{"formula": "In3GaTe4", "sg": "R3m", "xc": "MACE-MPA-0+D3(BJ) (machine-learned potential)", "c44 [GPa]": 9.47, "Poisson's ratio from the Hill-averaged bulk and shear moduli": 0.235}
{"formula": "tetragonal Co2RuSi2", "sg": "I4/mmm, #139", "xc": "PET-OMat-S (machine-learned potential)", "c44 [GPa]": 22.13, "Poisson's ratio from the Hill-averaged bulk and shear moduli": 0.422, "isotropic aggregate VP [km/s]": 5.708, "transverse wave speed cT in a polycrystalline solid [km/s]": 2.096, "elastic Debye temperature θD [K]": 306.1}
{"formula": "tetragonal Nb2VRh", "sg": "P4/mmm, #123", "xc": "PET-OMat-S (machine-learned potential)", "c44 [GPa]": 61.17, "Poisson's ratio from the Hill-averaged bulk and shear moduli": 0.368, "isotropic aggregate VP [km/s]": 5.584, "transverse wave speed cT in a polycrystalline solid [km/s]": 2.554, "elastic Debye temperature θD [K]": 339.9}
{"formula": "LaCoBN", "sg": "P4/nmm", "xc": "MACE-MPA-0 (machine-learned potential)", "c44 [GPa]": 52.67, "Poisson's ratio from the Hill-averaged bulk and shear moduli": 0.308, "isotropic aggregate VP [km/s]": 5.599, "transverse wave speed cT in a polycrystalline solid [km/s]": 2.948, "elastic Debye temperature θD [K]": 420.5}
{"formula": "rhombohedral ZnHg3SeTe3", "sg": "R3m, #160", "xc": "PET-OMat-S (machine-learned potential)", "c44 [GPa]": 13.25, "Poisson's ratio from the Hill-averaged bulk and shear moduli": 0.320, "isotropic aggregate VP [km/s]": 2.839, "transverse wave speed cT in a polycrystalline solid [km/s]": 1.461, "elastic Debye temperature θD [K]": 151.0}
{"formula": "face-centered cubic platinum", "xc": "PBEsol", "c44 [GPa]": 78.39, "Poisson's ratio from the Hill-averaged bulk and shear moduli": 0.394, "isotropic aggregate VP [km/s]": 4.189, "transverse wave speed cT in a polycrystalline solid [km/s]": 1.752, "elastic Debye temperature θD [K]": 239.1, "observed": "C44 = 77 GPa (extrapolated to 0 K), Poisson's ratio = 0.39 (298 K, annealed), longitudinal speed of sound = 3.96 km/s (298 K), transverse speed of sound = 1730 m/s (293 K), Debye temperature = 230 K (approximate value)"}
{"formula": "CaPtAl", "sg": "P4/nmm", "xc": "PET-MAD-S 1.6 (machine-learned potential)", "c44 [GPa]": 34.78, "Poisson's ratio from the Hill-averaged bulk and shear moduli": 0.318, "isotropic aggregate VP [km/s]": 3.922, "transverse wave speed cT in a polycrystalline solid [km/s]": 2.025, "elastic Debye temperature θD [K]": 244.2}
{"formula": "hexagonal beryllium nitride", "xc": "PET-OMAD-S (machine-learned potential)", "c44 [GPa]": 169.2, "Poisson's ratio from the Hill-averaged bulk and shear moduli": 0.188, "isotropic aggregate VP [km/s]": 12.94, "transverse wave speed cT in a polycrystalline solid [km/s]": 8.020, "elastic Debye temperature θD [K]": 1391}
{"formula": "rhombohedral Rb2Li2SrP2", "sg": "R-3m, #166", "xc": "PBEsol", "c44 [GPa]": 0.46, "Poisson's ratio from the Hill-averaged bulk and shear moduli": 0.208}
{"formula": "trigonal RbKCd2As2", "sg": "P-3m1, #164", "xc": "PET-OMAD-S (machine-learned potential)", "c44 [GPa]": 12.12, "Poisson's ratio from the Hill-averaged bulk and shear moduli": 0.235, "isotropic aggregate VP [km/s]": 3.383, "transverse wave speed cT in a polycrystalline solid [km/s]": 1.991, "elastic Debye temperature θD [K]": 210.3}
{"formula": "tetragonal Rb2SrMgBi2", "sg": "P-4m2, #115", "xc": "MACE-MPA-0 (machine-learned potential)", "c44 [GPa]": 6.62, "Poisson's ratio from the Hill-averaged bulk and shear moduli": 0.271, "isotropic aggregate VP [km/s]": 2.460, "transverse wave speed cT in a polycrystalline solid [km/s]": 1.379, "elastic Debye temperature θD [K]": 131.9}
{"formula": "MgPb3S3Se", "sg": "R3m", "xc": "PET-MAD-S 1.6 (machine-learned potential)", "c44 [GPa]": 40.23, "Poisson's ratio from the Hill-averaged bulk and shear moduli": 0.294, "isotropic aggregate VP [km/s]": 3.739, "transverse wave speed cT in a polycrystalline solid [km/s]": 2.020, "elastic Debye temperature θD [K]": 229.4}
{"formula": "tetragonal LaEr2In", "sg": "P4/mmm, #123", "xc": "MACE-MPA-0 (machine-learned potential)", "c44 [GPa]": 38.16, "Poisson's ratio from the Hill-averaged bulk and shear moduli": 0.273, "isotropic aggregate VP [km/s]": 3.297, "transverse wave speed cT in a polycrystalline solid [km/s]": 1.844, "elastic Debye temperature θD [K]": 196.8}
{"formula": "VRu3", "sg": "Pm-3m", "xc": "PBEsol", "c44 [GPa]": 200.9, "Drude ħω_p (rms average over x, y and z) [eV]": 7.898, "(ρλ)_avg over directions [10⁻¹⁶ Ω m²]": 4.569, "Poisson's ratio from the Hill-averaged bulk and shear moduli": 0.279, "isotropic aggregate VP [km/s]": 6.832, "transverse wave speed cT in a polycrystalline solid [km/s]": 3.782}
{"formula": "tetragonal Ba2Al", "sg": "I4/mmm, #139", "xc": "PET-MAD-S 1.6 (machine-learned potential)", "c44 [GPa]": 7.79, "Poisson's ratio from the Hill-averaged bulk and shear moduli": 0.201, "isotropic aggregate VP [km/s]": 2.430, "transverse wave speed cT in a polycrystalline solid [km/s]": 1.487, "elastic Debye temperature θD [K]": 137.5}
{"formula": "tetragonal CsNaLi2Te2", "sg": "P4mm, #99", "xc": "PET-OMat-S (machine-learned potential)", "c44 [GPa]": 4.46, "Poisson's ratio from the Hill-averaged bulk and shear moduli": 0.283, "isotropic aggregate VP [km/s]": 2.657, "transverse wave speed cT in a polycrystalline solid [km/s]": 1.462, "elastic Debye temperature θD [K]": 150.9}